Calculated properties

Formula, Space group, System, experiment, Theory, Remark, Cell volume per atom [A^3/atom]
ordered InP0.5As0.5, "P3m1, no. 156", -, -, PBE+D3(BJ), -, 27.3
L12 Pd3Mn, -, -, Pd3Mn (I4/mmm): volume 14.83 Å³/atom (diffraction), PBE, -, 15.1
VGeGa, "Fdd2, no. 43", -, -, PBEsol, -, 14.3
ordered Hf0.5Zr0.5, "P-6m2, no. 187", -, -, PBEsol, -, 22.2
Pb-Bi compound PbBi, "C2/m, no. 12", -, -, PET-OMAD-S (machine-learned potential), doubtful: it relaxed to a cell whose proportions differ from the given one's by over 8%, 32.9
lithium phosphide (Li3P), "Fm-3m, no. 225", -, "Li3P (P63/mmc): volume 14.63 Å³/atom (167 K, diffraction)", PBEsol, -, 13.1
SrCaNCl, R3m, +3.6% biaxial strain in the (0001) plane, -, PBEsol, -, 21.5
Ti3C2Ge, "P63/mmc, no. 194", +1.5% (0001) biaxial strain, -, PBEsol, -, 12.3